First-principles data

crystal	space group	system	theory	result	lab value
Heusler MnRh2Ge	Fm-3m	-	PET-OMat-S (machine-learned potential)	volume 14.0 Å³ per atom	-
orthorhombic BaSrTiPbO₆	Pmm2	ε_biax = +1.6% in the (001) plane	PET-OMat-S (machine-learned potential)	volume 15.0 Å³ per atom	-
hexagonal AgCu₂Co	P6̄m2	keeping the AgCu₂Al lattice	RPBE	net magnetic moment μ 0.43 μ_B/atom	-
Ag2In	P63/mmc	at 10 GPa	DFT (LDA)	density of states N(E) averaged over approximately EF ± 0.2 eV 0.215 states/eV per atom	-
orthorhombic TiHf₂VO₈	Pmmm	-	DFT-PBE	density of states N(E) averaged over approximately EF ± 0.4 eV 0.191 states/eV per atom; spin polarization near EF 98.49 %; maximum local spin moment 1.149 μB	-
BaCaHf2O6	Pm	-	DFT-PBEsol	volume 14.1 Å³ per atom	-
cubic perovskite rubidium cadmium chloride	-	-	GW (G₀W₀@PBE)	calculated direct band gap 4.347 eV	-
hexagonal PI₃ (phosphorus triiodide)	P6₃	-	rev-vdW-DF2	elastic tensor component C33 14.12 GPa; elastic tensor component C44 6.35 GPa; νH 0.208	-
Fe2CO	R-3m	spins ferromagnetic	DFT (LDA)	a 2.855 Å; lattice constant c 13.96 Å; density 7.060 g/cm3; mean nearest-neighbour distance 1.966 Å	-
half-Heusler MgCuSb	F4̄3m	ε_biax = +1.5% in the (001) plane	AM05	density of states N(E) averaged over approximately EF ± 0.2 eV 0.146 states/eV per atom; E(ε) − E(0) 3.390 meV/atom; average in-plane stress (σxx + σyy)/2 (tensile > 0) 1.679 GPa	-
tetragonal Pb₂SSe	P4/mmm	uniaxial [001] strain of +3%, laterally clamped	revPBE	calculated direct band gap 0.285 eV	unstrained PbS0.5Se0.5 (alloy, Fm-3m): band gap = 0.33 eV (300 K)
orthorhombic VMoGeSi₃	Amm2	-	DFT-PBEsol	formation enthalpy -0.45 eV per atom	-
monoclinic In₄GaScN₆	Cm	keeping the In₄GaAlN₆ lattice	hybrid DFT (HSE06)	calculated direct band gap 2.194 eV	-
rhombohedral TaNb₄N₅	R3̄m	at 16 gigapascals	DFT-PBEsol	volumetric change -4.223 %	-
monoclinic Ti₂RuAlO₆	C2/m	at 12 gigapascals	PET-OMat-S (machine-learned potential)	volume 10.6 Å³ per atom	-
Al4As3Sb	Cm	-	SevenNet-l3i5+D3(BJ) (machine-learned potential)	formation enthalpy -0.32 eV per atom	-